DFT results

We ran GGA-PBE on an isolated sheet of VCrCl6 (ε_yy = +1%, other strain components zero, y in-plane and ⊥ shortest lattice vector) and found that its largest single-site spin moment (m_max) is 3.022 μB.
When Al3B3N5As [Amm2] is calculated with r²SCAN, the formation energy from the elements is -0.40 eV per atom.
When Ge2BiSc3Te8 [Pm] is calculated with PET-OMAD-S (machine-learned potential), the atomic volume is 30.9 A^3/atom.
We ran MACE-MPA-0 (machine-learned potential) on Zn4S3O [Cm, monoclinic] and found that its atomic volume is 18.0 A^3/atom.
We ran GGA-PBE on ordered Sc0.5Ga0.5N [P4/mmm, tetragonal] (at 3 GPa) and found that its a-axis lattice constant is 3.102 Å, its c is 4.420 Å, its density ρ is 5.570 g/cm^3, its mean nearest-neighbor separation is 2.194 Å, its shortest center-to-vertex distance in the Ga coordination polyhedron is 2.194 Å and its longest center-to-vertex distance in the Ga coordination polyhedron is 2.210 Å.
When rock-salt indium antimonide is calculated with PET-OMat-S (machine-learned potential), the atomic volume is 29.0 A^3/atom. Measurements on InSb (F-43m) find a volume of 33.98 Å³/atom (diffraction).
When zirconium tetrachloride [P2/c, monoclinic] ((010) plane strained biaxially by -1.2%) is calculated with PBE+D3(BJ), the a-axis lattice constant is 6.249 Å, the cell parameter along the b axis is 7.476 Å, the c is 6.134 Å, the density ρ is 2.850 g/cm^3, the mean nearest-neighbor separation is 2.392 Å and the shortest center-to-vertex distance in the Zr coordination polyhedron is 2.324 Å. Measurements on ZrCl4 (P2/c) find a = 6.361, b = 7.407, c = 6.256 Å (X-ray diffraction, on the paper's own axes). Measurements on unstrained ZrCl4 (monoclinic, P2/c) find a density of 2.803 g/cm³ (288 K).
We ran GGA-PBE on ordered Ge0.75Si0.25 [R3m, rhombohedral] ((10-10) plane strained biaxially by -2%) and found that its calculated E_g^dir is 0.179 eV.
We ran WC on Na4IrO4 [I4/m, tetragonal] (at 15 GPa) and found that its calculated band-gap energy is 0.00 eV.
When niobium monoxide [Pm-3m, cubic] is calculated with r²SCAN, the average DOS within approximately ±0.2 eV of the Fermi level is 0.334 states/eV per atom.
When CdSc2SnO6 [P-6m2, hexagonal] is calculated with r²SCAN, the density ρ is 5.251 g/cm^3, the mean nearest-neighbor separation is 2.042 Å, the a-axis lattice constant is 3.526 Å, the c is 12.25 Å and the mean Sc-site bond distance (CN = 6) is 2.241 Å.
We ran DFT-LDA on a sheet of HfPtSe2Te2 (remark: doubtful: the gap is so narrow that the bands may be crossed or inverted) and found that its calculated band-gap energy is 0.08 eV.
When w-boron nitride [P6_3mc, hexagonal] is calculated with GGA-PBE, the calculated band-gap energy is 5.21 eV. When BN (hexagonal, P63/mmc) is measured, the band gap is 6.4 eV (approximate).
When GaAl2Sb3 [P-3m1, trigonal] is calculated with GGA-PBE, the formation energy from the elements is 0.05 eV per atom.
We ran DFT-LDA on wurtzite aluminum phosphide [P6_3mc, hexagonal] and found that its calculated E_g^dir is 2.370 eV. Experiment gives AlP (zincblende, F-43m) a smallest direct gap of 3.63 eV (at zone centre, extrapolated to 0 K).
When CsCdF2I [Pmmm, orthorhombic] ((001) plane strained biaxially by -0.5%) is calculated with PBE0@PBE, the calculated E_g^dir is 4.011 eV.
We ran MACE-MPA-0 (machine-learned potential) on Ag2PdSn [Pm, monoclinic] and found that its formation energy from the elements is -0.18 eV per atom.
We ran HSE on an isolated sheet of tin(II) iodide and found that its CBM depth below vacuum is 3.78 eV.
When an isolated sheet of ordered In0.5Ga0.5Se (biaxial in-plane strain ε = +4%) is calculated with MACE-MPA-0 (machine-learned potential), the energy difference ΔE with respect to the unstrained lattice is 23.67 meV per atom and the average in-plane stress (tensile positive) is 2.506 N/m.
We ran SevenNet-l3i5 (machine-learned potential) on Pb2FeI6 [Fm-3m] and found that its atomic volume is 32.9 A^3/atom.
When MoSb [Pm-3m, cubic] is calculated with GGA-PBE, the C44 is 82.22 GPa, the ν (Hill average) is 0.275, the speed of sound (longitudinal, polycrystalline) is 5.285 km/s, the aggregate shear-wave velocity V_S is 2.944 km/s and the θ_D from elastic constants is 370.1 K.
When an isolated sheet of ordered MoSeS0.5Te0.5 is calculated with GGA-PBE (remark: doubtful), the ionization energy is 4.89 eV.
We ran GGA-PBE on GeSi5 [P3m1, trigonal] (at 4 GPa) and found that its atomic volume is 20.0 A^3/atom.
When InAl5 [C2/m] is calculated with GGA-PBEsol (remark: doubtful: the k-mesh, or the interpolation on it, may be too coarse), the a-axis lattice constant is 12.28 Å.
When SrCaHfZrO6 [F-43m] is calculated with GGA-PBEsol, the electron band mass is 0.49 m_e.
When ordered Cs0.6K0.4Cl [P4/mmm, tetragonal] is calculated with r2SCAN+D4 (remark: doubtful: it includes the strain energy of another functional's geometry), the formation energy from the elements is -2.22 eV per atom.
We ran B3LYP on ordered In0.5Ga0.25Al0.25N [R3m, rhombohedral] and found that its calculated band-gap energy is 1.80 eV.
We ran PET-OMat-S (machine-learned potential) on orthorhombic NiGe [Pnma] (-1.6% biaxial strain in the (100) plane) and found that its atomic volume is 13.5 A^3/atom. In experiments on unstrained NiGe (Pnma), the volume is 13.40 Å³/atom (diffraction).
We ran SevenNet-l3i5 (machine-learned potential) on Mg2Cd3Hg3O8 [Pm] and found that its Hill-averaged shear modulus G_H is 17.71 GPa, its E_Hill is 49.81 GPa, its ν (Hill average) is 0.406, its speed of sound (longitudinal, polycrystalline) is 3.980 km/s, its aggregate shear-wave velocity V_S is 1.580 km/s and its θ_D from elastic constants is 210.1 K.
When Fe6PtNi [P4/mmm] is calculated with SCAN, the average DOS within approximately ±0.2 eV of the Fermi level is 0.615 states/eV per atom, the spin polarization near the Fermi level is -61.75 % and the largest single-site spin moment (m_max) is 2.957 μB.
When ScNbO4 [P-4m2] is calculated with HSE, the calculated band-gap energy is 3.32 eV. When ScNbO4 (monoclinic wolframite-type, P2/c) is measured, the band gap is 4.8 eV (powder, UV-vis diffuse reflectance).
We ran GGA-PBEsol on CdZn [P-6m2] and found that its average DOS within approximately ±0.2 eV of the Fermi level is 0.271 states/eV per atom and its average electron speed at the Fermi level is 12.70 10⁵ m/s.